SiTe2O8(001) surface [C2, No. 5]; r²SCAN; surface energy: 1.45 J/m2
HgGeSe3 [C2221, No. 20]; r2SCAN+rVV10; net spin moment: 0.00 Bohr magnetons per atom
ZnBi2 [P41212, No. 92]; r²SCAN; average volume per atom: 35.1 Å³ per atom
AgAl5 [P63/mmc, No. 194]; r²SCAN; shear modulus of elasticity: 33 GPa; Young's modulus: 90 GPa
MgCdZn2P4 [P21, No. 4]; r²SCAN; bulk modulus B: 71 GPa
Mg2W3O8 [P63mc], temperature: 300; r²SCAN; r2SCAN Boltzmann-transport lattice thermal conductivity κ_l along the best-conducting direction at 300 K: 24.05 W/(m·K); direction-averaged phonon thermal conductivity of the isotopically pure crystal at 300 K from the Boltzmann transport equation with r2SCAN: 20.19 W/(m·K); r2SCAN BTE 4ph share of heat-carrying phonon scattering at T = 300 K: 1.6 %; κ-weighted median phonon MFP (r2SCAN, BTE, 300 K): 103.5 nm; BTE-calculated LTC along the a axis at 300 K using r2SCAN: 24.05 W/(m·K); lattice thermal cond. κ_latt ∥ b (T = 300 K, r2SCAN, Boltzmann eq.): 24.05 W/(m·K)
BiSn4PTe4(001) surface [I4/m, No. 87]; r²SCAN; surface energy: 0.19 J/m2
CaPd3B [R3m, No. 160]; r²SCAN; bulk modulus B: 133 GPa
ThZrTe6 [Pm, No. 6]; r2SCAN+D4; average volume per atom: 33.4 Å³ per atom
CsRhTe2 [R-3m, No. 166], carriers: electrons; PBEsol, with HSE06's band energies; mobility of electrons along the most favourable axis, calculated with full matrix elements: 1300 cm2/V·s; μ_n in the basal plane of a hexagonal, trigonal or tetragonal structure: 1300 cm2/V·s; electron mobility along the c axis of a tetragonal, trigonal or hexagonal crystal: 200 cm2/V·s; electron weighted mobility μ_w: 850 cm2/V·s; momentum relaxation time τ_m of electrons: 140 fs; absolute value of the Seebeck coefficient S at n = 10¹⁸ cm⁻³ (n-type, same model): 400 μV/K
Zr4O5N2 [I4cm]; DD-RSH-CAM with spin-orbit coupling; offset of the lowest direct gap above the band gap calculated with DD-RSH-CAM: 0.17 eV
BaPdSi3 [I4mm, No. 107]; r²SCAN; net spin moment: 0.00 Bohr magnetons per atom
MgS2O6Cl2 [P-3, No. 147]; optB86b-vdW; heat of formation: -1.53 eV per atom
YZnSn [P63/mmc, No. 194]; GGA-PBEsol; calculated VBM–CBM gap: 0.00 eV
Ca2N(0001) surface [R-3m, No. 166]; r²SCAN; WF: 3.55 eV [observed: Ca2N (R-3m): work function 3.5 eV (photoemission)]
6H-GaP [P63mc], temperature: 300, bands: hse06, carriers: holes, doping: 19; AMSET (r2SCAN's bands fitted to HSE06's, with spin-orbit coupling); p-type carrier mobility at 300 K computed with AMSET: 212 cm2/V·s; hole mobility μ_h at 300 K along the second-highest-mobility axis (AMSET): 235 cm2/V·s; relative contribution of polar optical phonons to hole scattering in the pure crystal at 300 K: 86 %; Fröhlich scattering rate for holes in the pristine material at 300 K: 10.6 per ps; AMSET-calculated mobility at 300 K for a hole concentration of 10¹⁹ cm⁻³: 100 cm2/V·s; AMSET electrical conductivity at 300 K for a hole concentration of 10¹⁹ cm⁻³: 160 S/cm [observed: GaP (F-43m): hole mobility 150 cm²/(V s) (298 K)]
Cs2Ge4O9 [P63/m, No. 176]; r2SCANh; net spin moment: 0.00 Bohr magnetons per atom
Ti3Mo4C7 [R-3m, No. 166]; r²SCAN; average volume per atom: 10.2 Å³ per atom
Mo3O3N [P63/m, No. 176]; r²SCAN; shear modulus of elasticity: 97 GPa; Young's modulus: 247 GPa
α-Hg2MoO4 [C2/c, No. 15]; r2SCAN with independent particles and HSE06's gap, where absorption reaches 1 per μm (remark: by direct transitions alone, 0.15 eV above the indirect gap); photon energy at α = 1 × 10⁴ cm⁻¹: 3.07 eV
CaHfH4 [I41/amd, No. 141]; r2SCAN, from the optical spectrum; plasma frequency of the conduction electrons: 3.89 eV
WOF2 [I4/m, No. 87], temperature: 300; Boltzmann equation in the hybrid HSE06; HSE06-BTE average phonon linewidth normalized by frequency at 300 K: 1.89 %; off-diagonal share of the lattice thermal conductivity at 300 K in an HSE06 BTE calculation: 3.02 %
GaGeSiP [R3m]; r²SCAN; net spin moment: 0.00 Bohr magnetons per atom
BaSrSnS3 [P3m1, No. 156]; TASK; calculated smallest vertical gap minus fundamental gap at the TASK level: 0.00 eV
Cu2In5O4Cl4 [Pmmn]; r²SCAN; mass per unit volume: 5.04 g/cm3; decomposition energy ΔE_d (compound minus competing phases): 58 meV atom⁻¹; atomization energy per atom: 3.68 eV per atom; Fermi-level density of states: 0.10 per eV per atom
SrCdSn2O6 [R3, No. 146]; DD-r2SCANH with spin-orbit coupling; E_g^dir − E_g (DD-r2SCANH): 0.11 eV
β-LiAl [Fd-3m], spin-orbit: if heavy; linear response in r2SCAN; electron-phonon coupling constant λ: 0.23
Sc4MgHfOs4 [P4/mmm]; r²SCAN; average volume per atom: 18.1 Å³ per atom
LiZnSn [F-43m, No. 216]; r2SCAN+rVV10; mass per unit volume: 5.31 g/cm3; decomposition energy ΔE_d (compound minus competing phases): 57 meV atom⁻¹; atomization energy per atom: 2.46 eV per atom; Fermi-level density of states: 0.34 per eV per atom
CaIrSi3 [I4mm, No. 107]; r²SCAN; average volume per atom: 17.3 Å³ per atom
Zn2InPN4 [Pmn21, No. 31]; r²SCAN; shear modulus of elasticity: 89 GPa; Young's modulus: 229 GPa
Ti5HgB8 [P-6m2]; r²SCAN; net spin moment: 0.00 Bohr magnetons per atom